orthorhombic YAl2N3 in Immm, lattice fixed to that of YSc2N3 by rev-vdW-DF2 → theoretical band gap 1.02 eV
tetragonal Cr2ZrCN2 in I4mm, ε_biax = -2.4% in the (001) plane by LDA → net magnetic moment 0.61 μB/atom
tetragonal Mn2Co5Ni in P4/mmm by PET-OMat-S (machine-learned potential) → formation energy 0.05 eV/atom
Ta2O5 in I4/mmm by SCAN → volume 18.7 Å³/atom; vs experiment: Ta2O5 (Pmmm): volume = 12.73 Å³/atom (diffraction)
tetragonal Co2NiPtGe2Si2 in I4mm by r2SCAN+rVV10 (remark: doubtful) → density of states within about 0.4 eV of the Fermi level 0.500 states/eV per atom
tetragonal strontium orthostannate (Sr2SnO4) in I4/mmm, lattice fixed to that of Sr2TiO4 by GGA-PBE → theoretical smallest direct gap 3.788 eV; vs experiment: unstrained Sr2SnO4 (Cmce): optical gap = 4.6 eV (roughly, at an unstated temperature, by optical absorption)
wurtzite zinc oxide by GGA-PBE → elastic constant C13 93.94 GPa, elastic constant C33 200.9 GPa, elastic constant C44 36.82 GPa, Poisson's ratio (Hill average) 0.357, longitudinal speed of sound in a polycrystal 5.814 km/s, transverse speed of sound in a polycrystal 2.744 km/s; vs experiment: C13 = 105.1 GPa (single crystal, 300 K), C33 = 209.5 GPa (wurtzite, 298 K), C44 = 44 GPa (hexagonal), Poisson's ratio = 0.357 (zincite), longitudinal speed of sound = 6.4 km/s (zincite), transverse speed of sound = 2.803 km/s (zincite, polycrystal, 298 K, 99% dense, ultrasonic interferometry)
rock-salt gallium phosphide by LDA → density of states within about 0.2 eV of the Fermi level 0.556 states/eV per atom, mean Fermi velocity 8.311 10⁵ m/s